Calculated properties

## Ti2CdPb in Pmmm, +1.5% biaxial strain in the (001) plane
PBE results
remark: without LO-TO splitting
highest phonon wavenumber at q = 0 (without LO–TO splitting): 205 cm-1

## zinc blende GaSb
PBE results
remark: without LO-TO splitting
highest phonon wavenumber at q = 0 (without LO–TO splitting): 208 cm-1
lab value: highest zone-centre phonon 225.6 cm⁻¹ (zinc blende, Raman scattering)

## C, sheet, +1% uniaxial strain in its plane, at right angles to a shortest lattice vector
PBE results
remark: without LO-TO splitting
highest phonon wavenumber at q = 0 (without LO–TO splitting): 1542 cm-1

## ordered Ge0.875Sn0.125 in P3m1
SevenNet-0 (machine-learned potential) results
remark: without LO-TO splitting
highest phonon wavenumber at q = 0 (without LO–TO splitting): 202 cm-1
lab value: Ge0.875Sn0.125 (alloy, diamond cubic, biaxially strained, Fd-3m): highest zone-centre phonon 295 cm⁻¹ (film, 125 K, Raman spectroscopy)

## InGaSe2 in R3m, +3% uniaxial strain along [1-100]
LDA results
remark: without LO-TO splitting
highest phonon wavenumber at q = 0 (without LO–TO splitting): 266 cm-1

## NbTeSe, free-standing 2D crystal
MACE-MPA-0 (machine-learned potential) results
remark: without LO-TO splitting
highest phonon wavenumber at q = 0 (without LO–TO splitting): 269 cm-1

## CdMnSSe in Cm
SevenNet-0 (machine-learned potential) results
remark: without LO-TO splitting
highest phonon wavenumber at q = 0 (without LO–TO splitting): 268 cm-1

## TiMoCo2 in Fm-3m
PBE results
remark: without LO-TO splitting
highest phonon wavenumber at q = 0 (without LO–TO splitting): 239 cm-1

## HgZnSeTe in P3m1, on the lattice of CdZnSeTe
PBEsol results
remark: without LO-TO splitting
highest phonon wavenumber at q = 0 (without LO–TO splitting): 208 cm-1

## InAlPAs in Pmm2, +0.5% uniaxial strain along [001]
PBEsol results
remark: without LO-TO splitting
highest phonon wavenumber at q = 0 (without LO–TO splitting): 398 cm-1

## rock salt MgS in Fm-3m
PBEsol results
remark: without LO-TO splitting
highest phonon wavenumber at q = 0 (without LO–TO splitting): 245 cm-1
lab value: highest zone-centre phonon 240 cm⁻¹ (infrared spectroscopy)

## B6P in R-3m, at 3 GPa
PBE results
remark: without LO-TO splitting
highest phonon wavenumber at q = 0 (without LO–TO splitting): 1061 cm-1